Calculations on Ta2Ti3CN4 in P3m1 with MACE-MPA-0 (machine-learned potential) (remark: without LO-TO splitting) yield a highest-frequency Γ mode without LO–TO splitting of 545 cm^-1.
With DFT-PBEsol, we obtain for Ti3TaC in Pm-3m (remark: without LO-TO splitting) a highest-frequency Γ mode without LO–TO splitting of 621 cm^-1.
With DFT-PBEsol, we obtain for Zr4CN3 in P-3m1 (remark: without LO-TO splitting) a highest-frequency Γ mode without LO–TO splitting of 676 cm^-1.
Calculations on YNiB2 in Amm2 (P = 2 GPa) with MACE-MPA-0 (machine-learned potential) (remark: without LO-TO splitting) yield a highest-frequency Γ mode without LO–TO splitting of 917 cm^-1.
With DFT-PBEsol, we obtain for monoclinic wolframite-type CuWO4 (remark: not the ground state; without LO-TO splitting) a highest-frequency Γ mode without LO–TO splitting of 865 cm^-1. Experimentally, CuWO4 (P-1) has a highest zone-centre phonon of 905.9 cm⁻¹ (single crystal, Raman scattering).
With MACE-MPA-0 (machine-learned potential), we obtain for CaAu3B in P-6m2 (remark: without LO-TO splitting) a highest-frequency Γ mode without LO–TO splitting of 264 cm^-1.
Calculations on Be2Cd2S3Se in P3m1 with PET-OMat-S (machine-learned potential) (remark: without LO-TO splitting) yield a highest-frequency Γ mode without LO–TO splitting of 599 cm^-1.
Calculations on MgRh5 in R32 (P = 6 GPa) with DFT-PBEsol (remark: without LO-TO splitting) yield a highest-frequency Γ mode without LO–TO splitting of 350 cm^-1.
With MACE-MPA-0 (machine-learned potential), we obtain for Ag2MnSiS3Se in Cm (remark: without LO-TO splitting) a highest-frequency Γ mode without LO–TO splitting of 455 cm^-1.
Calculations on TiNbGaAl in Pmmm (-2% (100) biaxial strain) with hybrid DFT (HSE06) (remark: without LO-TO splitting) yield a highest-frequency Γ mode without LO–TO splitting of 345 cm^-1.
Calculations on Ba3PbSn2O9 in P-3m1 with DFT (r2SCAN) (remark: without LO-TO splitting) yield a highest-frequency Γ mode without LO–TO splitting of 737 cm^-1.
With DFT-PBEsol, we obtain for Sr3Ti2HfO9 in P-3m1 (remark: without LO-TO splitting) a highest-frequency Γ mode without LO–TO splitting of 852 cm^-1.